With PBEsol, we obtain for fluorite-type Al2Cu (initial structure: I4/mmm) a mean atomic volume of 15.7 Å³/atom. Experiment gives Al2Cu (I4/mcm) a volume of 14.96 Å³/atom (diffraction).
With r2SCAN+rVV10, we obtain for Ga5 In1 N6 (P3m1) (under biaxial strain of +0.5% in the (0001) plane) a mean atomic volume of 12.0 Å³/atom.
Calculations on B2 Fe2 O5 (P-1) with PBE+U yield a largest atomic spin magnetic moment of 3.760 μ_B.
With LDA, we obtain for Mo1 S2 Se2 W1 (Pm) (+3% equibiaxial strain in (001), other strain components zero) a calculated minimum vertical band gap of 0.890 eV. Measurements on Mo1 S2 Se2 W1 (alloy, P63/mmc) find an optical gap of 1.74 eV (nanostructure, UV-Vis absorbance).
With PBE, we obtain for FeNiN (P4/mmm) a magnetization M of 0.81 μ_B/atom.
With PBE, we obtain for Al4 As1 P1 Sb2 (Pmm2) (remark: without LO-TO splitting) a highest phonon wavenumber at q = 0 (without LO–TO splitting) of 374 cm⁻¹.
Calculations on Co3 Cu4 (R-3m) (under biaxial strain of +3% in the (0001) plane) with PET-OMat-S (machine-learned potential) yield a mean atomic volume of 11.8 Å³/atom.
With MS2, we obtain for rock-salt PbTe (Fm-3m) a VRH shear modulus G of 27.49 GPa, a Hill-averaged Young's modulus of 68.48 GPa, a stiffness matrix element C11 of 126.8 GPa, a stiffness matrix element C12 of 3.94 GPa and a stiffness matrix element C44 of 14.94 GPa. When it is measured, the shear modulus is 23.1 GPa, the Young's modulus is 54.1 GPa (300 K, ultrasonic pulse-echo), the C11 is 107.95 GPa (altaite, 298 K), the C12 is 7.7 GPa (300 K) and the C44 is 13 GPa (302 K, ultrasonic pulse-echo).